Formula & Symmetry & Theory & Remark & Result & experimental value \\
\hline
orthorhombic RhNiMg & Imma & r²SCAN & - & average partial charge on magnesium by Bader partitioning 1.62 e; average partial charge on nickel by Bader partitioning -0.41 e; average partial charge on rhodium by Bader partitioning -1.21 e & - \\
C10H10K2O8S2 & P21/c & r²SCAN+rVV10 & - & pressure coefficient of the band gap dE_g/dP -87.7 meV/GPa; calculated band-gap deformation potential dE_g/d ln V 1.56 eV; calculated volume deformation potential of the minimum direct band gap 1.56 eV; hydrostatic bulk modulus 17.8 GPa & - \\
monoclinic NbRhLi₄O₆ & C2 & r²SCAN & - & electron effective mass in a direction tilted 7 degrees from the a axis 3.0 m_0; me* along b 4.8 m_0; effective mass of electrons at an angle of 7° to the normal of the ab plane 6.5 m_0 & - \\
trigonal WAl₂Sr₃O₉ & P3̄m1 & r²SCAN & - & ab-plane hole mass 1.1 m_0; hole effective mass along [001] 7.6 m_0 & - \\
Mn3Rh4Sn & I4/mmm & r²SCAN & - & bulk elastic modulus 176 GPa & - \\
RaCuP2O7 & P-1 & r²SCAN+U & - & mean Bader atomic volume of radium 27.2 Å^3; mean Bader atomic volume of copper 10.5 Å^3; mean Bader atomic volume of phosphorus 2.8 Å^3; mean Bader atomic volume of oxygen 15.1 Å^3 & - \\
rhombohedral TiPu₃Rb₂O₁₂ & R3̄m & r²SCAN & - & energy separation to the next valence band of the same spin 0.01 eV & - \\
rhombohedral AuAg₃Ba₈ & R3̄m & r²SCAN+rVV10 & - & magnetic polarization J 0.020 T; DOS spin polarization at EF 13 % & - \\
K3Ti2TaO8 & P-3m1 & r²SCAN & - & magnitude of the Ta quadrupole coupling constant 195 MHz; highest NQR transition frequency for Ta 41.8 MHz & - \\
rhombohedral Au₄Mg₂YLa & R3̄m & r²SCAN & metallic, and in good metals electrons carry most of the heat & bulk-to-shear modulus ratio 3.26; longitudinal wave velocity 3.33 km/s; transverse elastic wave velocity vt 1.55 km/s; mean sound speed 1.75 km/s; Debye temperature (ΘD) 186 K; κph,min 0.46 W/m-K & - \\
monoclinic Ti₆Ba₂O₁₁N₂ & Cm & r²SCAN & - & ΔHf -3.10 eV atom⁻¹ & - \\
rhombohedral NiSrF₆ & R3̄ & r²SCAN+U & - & distance to the convex hull 35 meV/atom; crystal density 4.03 g/cm³ & - \\
La2Zn4GaGe3 & P-4m2 & r²SCAN & - & unscreened free-electron (Drude) plasma energy 4.05 eV; minimum unscreened plasma energy over polarizations 2.05 eV; lowest plasmon energy 13.41 eV; solar absorptance of an opaque sample 40 %; T_lum (film thickness 10 nm) 18 %; hyperbolic window width 0.07 eV & - \\
tetragonal UBiCaO₂ & I4mm & r²SCAN & - & spin polarization P of the electric current -41 % & - \\
Ca4AgGa & P4/mmm & r²SCAN & - & shear modulus of elasticity 17.3 GPa; Young's modulus E 43.0 GPa; Poisson's coefficient ν 0.24; crystal density 3.06 g/cm³; hydrostatic bulk modulus 27.8 GPa; universal anisotropic index 0.20 & - \\
trigonal TaAgTeO₆ & P3̄1c & r²SCAN & - & number of electrons in occupied 5p states per Te atom 1.2; occupied Te 5p band center relative to the valence band maximum -6.83 eV; number of electrons in occupied 2p states per O atom 4.9; occupied O 2p band center relative to the valence band maximum -3.89 eV & - \\
orthorhombic U₂KFr₂Si₄O₁₄ & Cmmm & r²SCAN+U & - & maximum sphere-projected spin moment 1.28 μB & - \\
CaBe2Ge2-type Ir₂CeSi₂ & - & r²SCAN & - & mean Bader atomic volume of cerium 18.4 Å^3; mean Bader atomic volume of iridium 22.6 Å^3; mean Bader atomic volume of silicon 10.8 Å^3 & - \\
LaIrPH & P4/nmm & r²SCAN & - & number of electrons in occupied 5d states per La atom 2.1; band center ε_5d − EF of occupied La states -3.40 eV; number of electrons in occupied 4f states per La atom 0.2; band center ε_4f − EF of occupied La states -2.19 eV; number of electrons in occupied 5d states per Ir atom 7.7; band center ε_5d − EF of occupied Ir states -4.17 eV & - \\
orthorhombic Zn₄Ni₄Sc₃ & Immm & r²SCAN & - & 400–700 nm absorption cross section per volume of a sphere in water in the small-particle limit 17 μm²/μm³; 700–1350 nm absorption cross section per volume of a sphere in water in the small-particle limit 4.1 μm²/μm³ & - \\
trigonal Zn₈Nb₃Ta & P3m1 & r²SCAN & - & hyperbolic window width 0.00 eV; average interband ε₂ between 800 and 2500 nm 46 & - \\
monoclinic C₁₀H₁₂CoN₂O₈S₂ & C2/c & r²SCAN+rVV10 & - & energy separation to the next valence band of the same spin 0.00 eV; depth of the opposite-spin valence-band top below the VBM 0.60 eV & - \\
monoclinic K₃BS₃ & P2₁/c & r²SCAN+rVV10 & - & volume per atom 25.3 A^3/atom & volume = 25.76 Å³/atom (diffraction) \\
Zn5Ga & Cmmm & r²SCAN & - & hyperbolic window width 0.00 eV; average interband ε₂ between 800 and 2500 nm 36 & - \\
tetragonal InRh₃ & I4/mmm & r²SCAN & - & bulk elastic modulus 215 GPa & - \\
C12H8Ca2O6 & P21/c & r²SCAN+rVV10 & - & elastic stiffness C11 121 GPa; elastic stiffness C12 24.8 GPa; elastic stiffness C13 34.6 GPa; elastic stiffness C22 49.4 GPa; elastic stiffness C23 27.8 GPa; elastic stiffness C33 60.1 GPa & - \\
Ta3Pt2N & P4132 & r²SCAN & - & Im ε_inter at ħω = 3 eV 16; Im ε_inter at ħω = 5 eV 11 & - \\
orthorhombic Al₃Ga & Pmmm & r²SCAN & - & volume per atom 16.2 A^3/atom & - \\
C11H11CaNO7 & P-1 & r²SCAN+rVV10 & - & electron band mass 5.30 m_0 & - \\
tetragonal Al₄Rh₅Co & P4/mmm & r²SCAN & - & bulk elastic modulus 214 GPa & - \\
Ta2TeSe8 & I422 & r²SCAN+rVV10 & - & band center ε_4p − EF of occupied Se states -3.64 eV & - \\
orthorhombic ZnRa₂Sb₂ & Ibam & r²SCAN+rVV10 & - & calculated minimum direct band gap 0.84 eV; bandgap calculated with spin–orbit coupling (SOC) 0.57 eV & - \\